First-principles data

Crystal, Space group, Case, experimental value, Functional, Volume per atom [Å³/atom]
monoclinic Pd₂O(SO₄), P2/m, -, -, r2SCAN+rVV10, 12.3
PtAuO4, R-3m, -, -, r2SCAN, 12.9
trigonal zinc scandium nitride Zn₃Sc₂N₄, P-3m1, -, -, r2SCAN, 11.4
trigonal Si₃BN₅, P3, -, -, r2SCAN, 10.2
rhombohedral magnesium nickel sulfide MgNi₃S₄, R-3m, -, -, r2SCAN, 15.0
orthorhombic strontium iron oxide Sr₃Fe₂O₅, Cmmm, -, -, r2SCAN+U, 14.2
orthorhombic lanthanum palladium germanide La₃Pd₃Ge, Imm2, -, -, r2SCAN, 24.8
hexagonal Ba₄ZnScOsMoO₁₂, P6₃mc, -, -, r2SCAN+U+rVV10, 13.7
triclinic TeSO, P-1, -, -, r2SCAN, 22.0
monoclinic ZnGa₂SiS₆, C2, -, -, r2SCAN+rVV10, 21.1
tetragonal Ti₃InBi intermetallic, P4/nmm, -, -, r2SCAN+rVV10, 20.7
monoclinic MoTeSe, Cm, -, -, r2SCAN+rVV10, 23.3
CdBeO2, Pna21, -, -, r2SCAN, 10.5
Si2BP, I-42d, -, -, r2SCAN, 15.2
monoclinic yttrium nickel cobalt oxide YNiCoO₄, P2₁/m, -, -, r2SCAN+U, 12.2
triclinic calcium titanium oxide Ca₃TiO₅, P1, -, -, r2SCAN, 13.9
AuAlSi2, P4/nmm, -, -, r2SCAN, 17.4
hexagonal lanthanum niobium sulfide La₃NbS₅, P6₃/m, -, -, r2SCAN+rVV10, 25.6
MgFeAg2, P4/mmm, -, -, r2SCAN, 16.2
Lu4O5, C2, -, -, r2SCAN, 15.4
tetragonal Tl₂HgGeTe₄, I-42m, -, "volume = 30.85 Å³/atom (175 K, diffraction)", r2SCAN+rVV10, 31.6
tetragonal iron beryllium aluminum silicide Fe₉Be₉AlSi₈, I4mm, -, -, r2SCAN, 9.6
orthorhombic rhodium vanadium sulfide RhVS₃, Pnma, -, -, r2SCAN+rVV10, 16.6
monoclinic indium tungsten oxide InWO₄, C2/m, -, -, r2SCAN, 11.9
CuTiS2, P3m1, -, -, r2SCAN, 16.8
trigonal Ta₂O₂N, P3, -, -, r2SCAN, 11.5
Pt3Te, I4/mmm, no spin, -, r2SCAN+rVV10, 19.2
orthorhombic TiP₂Se₆, Fdd2, -, -, r2SCANh, 29.8
BiNbSb2Te6, P1, -, -, r2SCAN+rVV10, 32.0
tetragonal lanthanum titanium gold oxide La₂TiAu₄O₂, I4/mmm, -, -, r2SCAN, 20.8
A15 Nb₃Sn, Pm-3n, -, volume = 18.42 Å³/atom (diffraction), r2SCAN, 18.6
monoclinic zinc molybdenum oxide Zn₂MoO₅, C2/c, -, -, r2SCAN, 12.1